According to PBE+U, ordered Mg0.5Zn0.5O (P3m1, no. 156) has an atomic volume of 12.3 Å³/atom.
According to PET-OMAD-S (machine-learned potential), hexagonal close-packed Zn has an atomic volume of 14.0 Å³/atom. When it is measured, the volume is 15.21 Å³/atom (diffraction).
At the PET-OMat-S (machine-learned potential) level, AgSe2V (R-3m, no. 166) (remark: not the ground state) shows an atomic volume of 20.0 Å³/atom.
At the r2SCAN level, LuS7ScSi2 (C2, no. 5) (pressurized to 8 GPa) shows an atomic volume of 20.1 Å³/atom.
According to PET-OMAD-S (machine-learned potential), ordered In0.5Ga0.5N (Cm, no. 8) ((010) in-plane biaxial strain of -1.2%) has an atomic volume of 13.1 Å³/atom.
According to optB88-vdW, I2LiN2Sc (P2_1/c, no. 14) has an atomic volume of 28.2 Å³/atom.
According to PBEsol, CaMg2Sb2 (P-3m1, no. 164) has an atomic volume of 27.9 Å³/atom. Experimentally, it has a volume of 28.51 Å³/atom (diffraction).
At the PBE level, Ta2O5 (Cmmm) shows an atomic volume of 14.1 Å³/atom. When Ta2O5 (Pmmm) is measured, the volume is 12.73 Å³/atom (diffraction).
According to vdW-DF-C09, CoNi3Si8 (C2/m, no. 12) ((100) in-plane biaxial strain of -1%) has an atomic volume of 12.9 Å³/atom.
According to PBE, O6PbRuSr2 (I4/m, no. 87) has an atomic volume of 14.8 Å³/atom.
At the PBE level, orthorhombic CrO4V (Cmcm, no. 63) shows an atomic volume of 11.9 Å³/atom. As measured, it has a volume of 11.38 Å³/atom (diffraction).
According to PBE+D3(BJ), ordered InSe0.75S0.25 (P3m1, no. 156) ((0001) in-plane biaxial strain of -1%) has an atomic volume of 28.3 Å³/atom.
At the PBEsol level, SnSiO4 (C2221) shows an atomic volume of 16.2 Å³/atom.
According to PBE, Nb2O10TaV (Pm, no. 6) (pressurized to 1.5 GPa) has an atomic volume of 13.4 Å³/atom.
According to PET-OMat-S (machine-learned potential), O4SiZn2 phase II ((001) in-plane biaxial strain of +0.75%) has an atomic volume of 11.9 Å³/atom. Experimentally, unstrained O4SiZn2 (R-3) has a volume of 12.42 Å³/atom (diffraction).
According to PBEsol, ordered Ge0.25Si0.75 (Imm2, no. 44) ((010) in-plane biaxial strain of +1.5%) has an atomic volume of 21.3 Å³/atom.
At the PET-OMat-S (machine-learned potential) level, ordered Ga0.2Al0.8As (R3m, no. 160) ((11-20) in-plane biaxial strain of +0.5%) shows an atomic volume of 23.8 Å³/atom.
According to r2SCAN, Al4NiPt3 (R3, no. 146) ((0001) in-plane biaxial strain of +1%) has an atomic volume of 14.1 Å³/atom.
At the rVV10 level, Si2GeSn (R3m) shows an atomic volume of 25.6 Å³/atom.
At the PET-OMAD-S (machine-learned potential) level, Hf2WMoN4 (C2/m) (at 3 GPa) shows an atomic volume of 10.6 Å³/atom.
At the PBEsol level, Ba2CeO6Zr (P4/mmm, no. 123) shows an atomic volume of 16.0 Å³/atom.
According to PBE, TaZn2 (Fd-3m) has an atomic volume of 14.9 Å³/atom.
At the LAK level, tetragonal F2Sn ((001) in-plane biaxial strain of -1%) shows an atomic volume of 17.8 Å³/atom. In the lab, unstrained F2Sn (P212121) shows a volume of 18.11 Å³/atom (diffraction).
According to r2SCAN, tetragonal O3W (P4/ncc, no. 130) has an atomic volume of 13.5 Å³/atom. Experimentally, it has a volume of 13.74 Å³/atom (diffraction).